Computed values

Ag3 P1 S3 [R3c] | MS2 | calculated minimum direct band gap: 1.973 eV
WMoTe4 [P-3m1], +1.5% biaxial strain in the (0001) plane, other dimensions held | HSE06@PBE | calculated minimum direct band gap: 1.327 eV
H8 N4 Rb1 Sc1 [P4/n], on the lattice of RbH8AlN4 | PBEsol | calculated minimum direct band gap: 3.292 eV
Mg2 O3 Zn1 [Immm], +2% biaxial strain in the (010) plane, other dimensions held | PBE | calculated minimum direct band gap: 2.948 eV
As1 Cl1 Cu1 La1 [R3m] | PBEsol0 | calculated minimum direct band gap: 3.498 eV
Bi1 H6 K1 Mg1 [P3m1] | r2SCAN | calculated minimum direct band gap: 3.286 eV
Ba2SrZr3O9 [Cmmm] | r2SCAN | calculated minimum direct band gap: 4.080 eV
β-TaNO [P2<sub>1</sub>/c], -3% biaxial strain in the (001) plane | PBEsol | calculated minimum direct band gap: 1.885 eV [measured: unstrained TaNO (P21/c): smallest direct gap 2.67 eV (powder, optical)]
Cl5 Cs2 I1 Sn1 [I4mm] | GLLB-SC | calculated minimum direct band gap: 3.274 eV
Cd2 S3 Zn1 [I-4m2] | HSE06@PBE | calculated minimum direct band gap: 2.256 eV
Sn2SSe3 [P-3m1], +2% uniaxial strain along [1-100] | HSE06@PBE | calculated minimum direct band gap: 1.462 eV
Li2Sc2SiGe3O12 [P1] | PBE0 | calculated minimum direct band gap: 6.553 eV
KNaH2O2 [Pm] | HSE06@PBE | calculated minimum direct band gap: 4.655 eV
fluorite-type SrCl<sub>2</sub> [Fm-3m], +1.5% shear strain between [110] and [001] | GW (G0W0@PBE) | calculated minimum direct band gap: 7.882 eV [measured: unstrained SrCl2 (Fm-3m): band gap 7.5 eV]
Ba4Ti3O10 [Cmce], at 3 GPa | rSCAN | calculated minimum direct band gap: 2.345 eV
ordered Sc<sub>0.5</sub>Al<sub>0.5</sub>N [P3m1], at 5 GPa | GW (G0W0@PBEsol) | calculated minimum direct band gap: 4.563 eV